Simulation summary

PBEsol gives B1 cadmium(II) telluride a cell volume per atom of 27 Å³ per atom. When CdTe (F-43m) is measured, the volume is 34.01 Å³/atom (diffraction). PET-OMat-S (machine-learned potential) predicts that α-cristobalite germanium(IV) oxide has a cell volume per atom of 16 Å³ per atom. As measured, GeO2 (P42/mnm) has a volume of 9.20 Å³/atom (diffraction). OFR2 predicts that TaCu (P4/nmm) has a cell volume per atom of 15 Å³ per atom. SevenNet-0 (machine-learned potential) predicts that PbHgTe2 (C2/m) has a cell volume per atom of 35 Å³ per atom. PET-OMat-S (machine-learned potential) predicts that tetragonal InScSe₂ (P4/mmm, no. 123) has a cell volume per atom of 24 Å³ per atom. HISS predicts that tetragonal Ta₅WMn₄ (P4/mmm, no. 123) has a cell volume per atom of 15 Å³ per atom. r2SCAN gives tetragonal Al₄BP₅ (I4̄m2, no. 119) a cell volume per atom of 19 Å³ per atom. PBEsol gives trigonal RhCo₅Ni₄ (P3m1, no. 156) (-0.75% biaxial strain in the (0001) plane) a cell volume per atom of 11 Å³ per atom. LDA predicts that CeReIn5 (P4/mmm) has a cell volume per atom of 23 Å³ per atom. PET-OMAD-S (machine-learned potential) gives hexagonal V₅Ta (P6̄2m, no. 189) a cell volume per atom of 14 Å³ per atom. CHGNet 0.3.0 (machine-learned potential) gives rhombohedral Hg₃MgTe₄ (R3m, no. 160) a cell volume per atom of 36 Å³ per atom. r2SCAN predicts that tetragonal CuFeSb (P4/nmm, no. 129) has a cell volume per atom of 16 Å³ per atom. PBEsol gives T-yttrium orthoniobate (at 4 GPa) a cell volume per atom of 12 Å³ per atom. Measurements on YNbO4 (C2/c) at ambient pressure find a volume of 12.36 Å³/atom (diffraction). HSE06+D3 predicts that monoclinic Bi₂Sb₂STe₅ (P2/m, no. 10) (+0.5% biaxial strain in the (001) plane) has a cell volume per atom of 32 Å³ per atom. LDA predicts that orthorhombic Sn₄Ge₃Si₃ (Imm2, no. 44) (-1.5% biaxial strain in the (001) plane) has a cell volume per atom of 25 Å³ per atom. vdW-DF2 gives cubic V₁₂W₂SiGe (Fm3̄, no. 202) a cell volume per atom of 15 Å³ per atom.